Simulation summary

titanium dioxide [I-4], on the lattice of GeO2 by GGA-PBEsol (remark: without LO-TO splitting) → highest Γ-point phonon frequency 946 1/cm; vs experimental value: unstrained TiO2 (rutile, P42/mnm): highest zone-centre phonon 826 cm⁻¹ (B2g, highest Raman-active mode)
Sn<sub>3</sub>Pd<sub>2</sub> [P-3m1], on the lattice of Pd2Ga3 by GGA-PBEsol (remark: without LO-TO splitting) → highest Γ-point phonon frequency 275 1/cm
mercury sulfide [P6<sub>3</sub>mc] by GGA-PBEsol (remark: without LO-TO splitting) → highest Γ-point phonon frequency 285 1/cm; vs experimental value: HgS (P3121): highest zone-centre phonon 342 cm⁻¹ (Raman and infrared spectroscopy)
B2 ScPt [Pm-3m] by GGA-PBEsol (remark: without LO-TO splitting) → highest Γ-point phonon frequency 169 1/cm
bismuth sulfide [R-3c], +0.8% uniaxial strain along [0001] by SevenNet-0 (machine-learned potential) (remark: without LO-TO splitting) → highest Γ-point phonon frequency 292 1/cm
In<sub>2</sub>Ba<sub>3</sub>O<sub>6</sub> [I4/mmm] by r²SCAN (remark: without LO-TO splitting) → highest Γ-point phonon frequency 567 1/cm
NiAs-type barium oxide, +2% biaxial strain in the (10-10) plane by r²SCAN (remark: without LO-TO splitting) → highest Γ-point phonon frequency 421 1/cm; vs experimental value: unstrained BaO (Fm-3m): highest zone-centre phonon 146 cm⁻¹ (infrared TO mode)
TiNbRu3Ga [Amm2], -3% uniaxial strain along [001] by GGA-PBEsol (remark: without LO-TO splitting) → highest Γ-point phonon frequency 290 1/cm
VTi<sub>2</sub>Si<sub>2</sub> [P4/mbm], -1% uniaxial strain along [110] by MACE-MPA-0 (machine-learned potential) (remark: without LO-TO splitting) → highest Γ-point phonon frequency 428 1/cm
Cd<sub>3</sub>PbS<sub>4</sub> [Cm], +3% biaxial strain in the (100) plane by HSE (remark: without LO-TO splitting) → highest Γ-point phonon frequency 291 1/cm
HgMgTe<sub>2</sub> [Pmn2<sub>1</sub>] by r²SCAN (remark: without LO-TO splitting) → highest Γ-point phonon frequency 255 1/cm
pseudowollastonite-type strontium metasilicate, -0.8% biaxial strain in the (100) plane by PET-OMAD-S (machine-learned potential) (remark: without LO-TO splitting) → highest Γ-point phonon frequency 1117 1/cm
thortveitite (scandium disilicate) [C2/m] by r²SCAN+D3(BJ)-ATM (remark: without LO-TO splitting) → highest Γ-point phonon frequency 1166 1/cm
PbSbO<sub>2</sub>Br [I4mm] by GGA-PBEsol (remark: without LO-TO splitting) → highest Γ-point phonon frequency 411 1/cm
InCu<sub>2</sub>Ni [P4/mmm] by PET-OMAD-S (machine-learned potential) (remark: without LO-TO splitting) → highest Γ-point phonon frequency 230 1/cm
L12 Ni<sub>3</sub>Mn by HSE (remark: without LO-TO splitting) → highest Γ-point phonon frequency 290 1/cm
Al<sub>3</sub>Ti<sub>4</sub> [P6/mmm], +1.5% shear strain between [1-100] and [0001] by HISS (remark: without LO-TO splitting) → highest Γ-point phonon frequency 509 1/cm
Ga<sub>2</sub>RhMg<sub>3</sub> [Immm], +1% uniaxial strain along [100] by GGA-PBEsol (remark: without LO-TO splitting) → highest Γ-point phonon frequency 299 1/cm
barium aluminum tantalate [Fm-3m], +0.5% uniaxial strain along [001] by r²SCAN (remark: without LO-TO splitting) → highest Γ-point phonon frequency 783 1/cm
Ag2ZnBr4 [I-4], on the lattice of Ag2ZnCl4 by r²SCAN (remark: without LO-TO splitting) → highest Γ-point phonon frequency 239 1/cm
InBiO4 [Cmmm] by PET-OMAD-S (machine-learned potential) (remark: without LO-TO splitting) → highest Γ-point phonon frequency 646 1/cm
AuNi<sub>2</sub>Y<sub>3</sub> [P4/mmm] by PET-OMat-S (machine-learned potential) (remark: without LO-TO splitting) → highest Γ-point phonon frequency 171 1/cm
LaCaNaF<sub>6</sub> [P3] by GGA-PBEsol (remark: without LO-TO splitting) → highest Γ-point phonon frequency 402 1/cm
Zr<sub>2</sub>Hf<sub>2</sub>C [P4/mmm] by BEEF-vdW (remark: without LO-TO splitting) → highest Γ-point phonon frequency 489 1/cm
27R-SiC [R3m], -1.5% uniaxial strain along [1-100] by MEAM (force field) (remark: without LO-TO splitting) → highest Γ-point phonon frequency 1205 1/cm; vs experimental value: unstrained SiC (3C (zinc blende), F-43m): highest zone-centre phonon 797.5 cm⁻¹ (292 K, FTIR reflectance)
Hg<sub>3</sub>ZnS<sub>4</sub> [Amm2] by Stillinger-Weber (force field) (remark: without LO-TO splitting) → highest Γ-point phonon frequency 416 1/cm
Nb<sub>2</sub>TiBaO<sub>8</sub> [P-3m1], -1.5% uniaxial strain along [11-20] by r²SCAN (remark: without LO-TO splitting) → highest Γ-point phonon frequency 967 1/cm
CoIr<sub>2</sub>Ba [R3m] by r²SCAN (remark: without LO-TO splitting) → highest Γ-point phonon frequency 236 1/cm
GeSi<sub>4</sub>C [Cm] by GGA-PBEsol (remark: without LO-TO splitting) → highest Γ-point phonon frequency 723 1/cm
Ge<sub>3</sub>Sn<sub>5</sub> [R3m] by GGA-PBEsol (remark: without LO-TO splitting) → highest Γ-point phonon frequency 222 1/cm
MgIn2Se4 [P-42m] by BLYP (remark: without LO-TO splitting) → highest Γ-point phonon frequency 260 1/cm
In4PAs2Sb [P-4m2] by r²SCAN (remark: without LO-TO splitting) → highest Γ-point phonon frequency 293 1/cm